C14H8S2 (P21/c) | r2SCAN | computed band gap: 2.79 eV; vs lab value: optical gap 3.25 eV (powder, absorption edge in diffuse reflectance)
tetragonal yttrium orthoniobate, +2% isotropic strain within the (001) plane | vdW-DF3-opt2 | mean electron mass: 2.11 m_e
Ag2ScGaS4 (I-42m) | GW (G₀W₀@r²SCAN) | computed smallest direct gap: 2.732 eV
manganese diboride (MnB2) (P6/mmm) | r2SCAN (remark: doubtful: it includes the strain energy of another functional's geometry) | energy of formation: -0.32 eV/atom; vs lab value: formation enthalpy -94.14 kJ/mol (298 K)
CsCr5S8 (C2/m), pressure: 0.5 GPa | PBEsol | computed band gap: 0.00 eV
ordered PtSe1.2Te0.8 (P-3m1), +0.75% [1-100] uniaxial strain | r²SCAN+D3(BJ) | mean transverse strain: -0.357 %
Sc2Au4Cd3 (P-3m1) | r2SCAN | energy of formation: -0.54 eV/atom
ordered Hf0.5Zr1.5SiC3 (P3m1) | HSE06 | computed smallest direct gap: 1.491 eV
Ta2MoO8 (Cmm2) | GW (G₀W₀@PBE) | onset of strong absorption (10 per μm): 3.708 eV | reflectance at 589 nm: 16.76 % | refractive index at 589 nm: 2.386 | extinction coefficient at 589 nm: 0.000 | refractive index at 193 nm: 2.102 | extinction coefficient at 193 nm: 1.215
Ca2Ag2AlSn3 (Cm), at 0.5 GPa | PBEsol | density of states within about 0.2 eV of the Fermi level: 0.393 states/eV per atom | shear modulus (Hill average): 22.10 GPa | Young's modulus (Hill average): 59.13 GPa | Poisson's ratio (Hill average): 0.338 | longitudinal speed of sound in a polycrystal: 3.829 km/s | transverse speed of sound in a polycrystal: 1.894 km/s
1T-MnTe2 (P-3m1) | r²SCAN+rVV10 | elastic constant C12: 22.99 GPa | elastic constant C13: 25.34 GPa | elastic constant C33: 39.82 GPa | elastic constant C44: 9.31 GPa | largest spin moment on one atom: 3.677 μB | Poisson's ratio (Hill average): 0.330; vs lab value: MnTe2 (pyrite, Pa-3): ordered moment 5 μB (for Mn)
InGa5AsP5 (P3m1) | r2SCAN | mean electron mass: 0.18 m_e
Pt2AgCu3Al2 (R3m) | LAK | density of states within about 0.2 eV of the Fermi level: 0.273 states/eV per atom
cubic Pb2ScNbO6 (Fm-3m) | MS2 | computed smallest direct gap: 2.567 eV; vs lab value: Pb2ScNbO6 (alloy, Pm-3m): band gap 3.2 eV (optical absorption edge)
stannic fluoride (SnF4) (C2/c), pressure: 2 GPa | HISS (remark: doubtful) | hole mass (harmonic mean over directions): 2.438 m_e
K6AsBi (P-6m2), -1% isotropic strain within the (10-10) plane | r2SCAN | energy relative to the unstrained cell: 0.754 meV/atom | mean in-plane stress, positive in tension: -0.271 GPa
VSnTeS2Se (Cm) | HSE06 | density of states within about 0.4 eV of the Fermi level: 0.200 states/eV per atom | spin polarisation near the Fermi level: 5.57 % | largest spin moment on one atom: 1.573 μB
ordered CdPbSe0.5Te1.5 (Amm2) | HSE06 | onset of strong absorption (10 per μm): 2.196 eV | reflectance at 589 nm: 32.06 % | refractive index at 589 nm: 3.590 | extinction coefficient at 589 nm: 0.262 | refractive index at 193 nm: 1.141 | extinction coefficient at 193 nm: 1.812
La3Li3Sb4 (I-43d) | PBEsol | computed smallest direct gap: 0.397 eV
Cr8Ir (I4/mmm), +3% uniaxial strain along [001] | r2SCAN | volume: 11.8 Å³/atom
Pt2AuAl (P4/mmm) | MACE-MPA-0 (machine-learned potential) | shear modulus (Hill average): 45.83 GPa | Young's modulus (Hill average): 126.5 GPa | elastic constant C11: 258.4 GPa | elastic constant C12: 117.7 GPa | elastic constant C13: 154.8 GPa | elastic constant C33: 219.7 GPa
LuBiO2 (R-3m), -1.5% uniaxial strain along [0001] | PBEsol | volume: 17.2 Å³/atom
MgPb3Se2Te2 (R3m), -2% biaxial strain in the (10-10) plane | HSE06 | volume: 29.0 Å³/atom
NiGe2P3 (Cm) | r2SCAN | volume: 18.4 Å³/atom
Pb2Ge3C (Cm) | r2SCAN | lattice constant a: 13.44 Å | lattice constant b: 4.048 Å | lattice constant c: 5.847 Å | density: 7.423 g/cm³ | mean distance to the nearest neighbour: 2.270 Å | β of the conventional cell: 115.0 °
YAg2Ga2 (I4/mmm) | PET-OMAD-S (machine-learned potential) | elastic constant C44: 42.64 GPa | Poisson's ratio (Hill average): 0.351 | longitudinal speed of sound in a polycrystal: 4.101 km/s | transverse speed of sound in a polycrystal: 1.964 km/s | elastic Debye temperature: 246.9 K
Ca4V3O10 (I4/mmm) | r2SCAN | density of states within about 0.4 eV of the Fermi level: 0.295 states/eV per atom | spin polarisation near the Fermi level: 84.79 % | largest spin moment on one atom: 1.006 μB
C16H12N8Te2 (P-1) | r²SCAN+D3(BJ) (remark: doubtful) | mean electron mass: 5.71 m_e
ordered GaTe0.5Se0.5 (Ima2), +3% isotropic strain within the (001) plane | r2SCAN | volume: 27.0 Å³/atom
PdAgZnAl (P-43m) | MACE-MPA-0 (machine-learned potential) | volume: 15.3 Å³/atom
beta-TaNO (P21/c) | HSE06 | computed smallest direct gap: 3.390 eV; vs lab value: smallest direct gap 2.67 eV (powder, optical)
Mo3Ga2 (P4/mbm), same cell size and shape as Mo3Al2 | SOGGA11 | computed band gap: 0.00 eV